Simulation summary

When a (11-20)-oriented surface of ordered Hf0.25Zr0.75Sb0.5P0.5 [P3m1] (d_slab = 7.6 Å) is calculated with AM05, the WF is 3.73 eV. When TaTiW4Re8 [Amm2] is calculated with DFT-PBEsol, the density of states N(E) averaged over approximately E_F ± 0.4 eV is 0.776 states/eV per atom and the mixing enthalpy with respect to I4mm TiW2Re4 and I4mm TaW2Re4 is -3.436 meV per atom. When Hf3Co6B3Si2Ge [Fmm2] is calculated with DFT-PBEsol (remark: doubtful: it relaxed to a cell whose proportions differ from the given one's by over 8%), the volume per atom is 11.5 Å³/atom. When a (110)-oriented surface of Ru2NiCu [P4/mmm] (d_slab = 9.0 Å) is calculated with DFT-PBEsol, the surface formation energy is 2.76 J m⁻². When aluminum replacing nitrogen (Al_N) in CN [Pnnm] (1 in every 16 substituted) is calculated with DFT-r2SCAN, the substitution energy E_sub is 4.11 eV. We ran DFT-r2SCAN on GaAl2As3 [Pmn21] and found that its calculated band gap E_g is 1.73 eV. We ran DFT-HSE06 on a (010)-oriented surface of LaZn5Ga2 [Immm] (d_slab = 14.1 Å) and found that its WF is 4.08 eV. We ran DFT-r2SCAN on calcium replacing magnesium (Ca_Mg) in MgV2O4 [I41/amd] (1 in every 4 substituted) (remark: not the ground state) and found that its a is 6.014 Å, its cell length c is 8.424 Å, its ⟨d_NN⟩ (dopant site, 4-fold coordination) is 2.156 Å and its relative change in mean atomic volume is 3.138 %. We ran DFT (LDA) on a (110) film of ZrPd2In (about 7 Å thick) and found that its WF is 4.23 eV. We ran HISS on a (11-20)-oriented surface of 1T-PdSe2 [P-3m1] (d_slab = 5.6 Å) and found that its WF is 5.74 eV. Experiment gives PdSe2 (puckered pentagonal layered, Pbca) a work function of 4.88 eV (film, 20 layers, Kelvin probe force microscopy). We ran evGW@r²SCAN on Na3Sr2CaSb2Bi [Amm2] and found that its calculated largest eigenvalue gap in the neighborhood of the Fermi level is 1.509 eV and its calculated energy gap between occupied and unoccupied states is 1.509 eV. When a (11-20)-oriented surface of ordered Cs0.2Rb0.8I [R-3m] (d_slab = 7.8 Å) is calculated with SG4, the valence band maximum below the vacuum level is 4.94 eV. When GeAsSe [C2/m] is calculated with r²SCAN+D3(BJ), the volume per atom is 24.9 Å³/atom. As measured, GeAsSe (Pnna) has a volume of 24.94 Å³/atom (diffraction). We ran DFT-HSE06 on Fe2NiAs [I-4] and found that its calculated band gap E_g is 0.00 eV. We ran PET-OMat-S (machine-learned potential) on a neutral vacancy on the vanadium sublattice (v_V) (next to 2 Al and 6 V) in V7Al [Cmmm] (Al-rich environment, 32 atoms per supercell) and found that its energy of formation is 2.46 eV. We ran DFT-HSE06 on Sc3Pt2Au [P4/mmm] and found that its density of states N(E) averaged over approximately E_F ± 0.4 eV is 0.445 states/eV per atom. We ran DFT-PBEsol on In3Bi3Se7S [R3m] and found that its volume per atom is 29.5 Å³/atom. We ran DFT-HSE06 on Bi substituting for Sc (8-fold site) in Sc5Si3 [P63/mcm] (10% Bi) and found that its density of states N(E) averaged over approximately E_F ± 0.4 eV is 0.465 states/eV per atom. When a (11-20)-oriented surface of YGaGe [P3m1] (d_slab = 8.2 Å) is calculated with SevenNet-l3i5 (machine-learned potential), the surface formation energy is 0.74 J m⁻². We ran MACE-MPA-0+D3(BJ) (machine-learned potential) on Mg2CdS2Se [Cmc21] and found that its E_form is -1.17 eV/atom. When a neutral interstitial boron atom (B_i) in Y2CuCo3Ge4 [P-4m2] (relative to the pure elements, supercell of 30 atoms) is calculated with SevenNet-l3i5 (machine-learned potential), the energy of formation is 0.83 eV. When NaTl3Br4 [Cmmm] is calculated with WC, the E_form is -1.05 eV/atom. When zinc replacing nickel (Zn_Ni) in NiAl3 [Pmmm] (1 in every 8 substituted) is calculated with optB88-vdW (remark: doubtful: it includes the strain energy of another functional's geometry), the substitution energy E_sub is 1.03 eV. We ran HSEsol on a slab model of the (10-11) surface of Na2Li2PbSb2 (slab thickness of about 8 Å, indexed in the ordered cell, Li atoms nearest the surface replaced with In) and found that its valence band maximum below the vacuum level is 4.45 eV.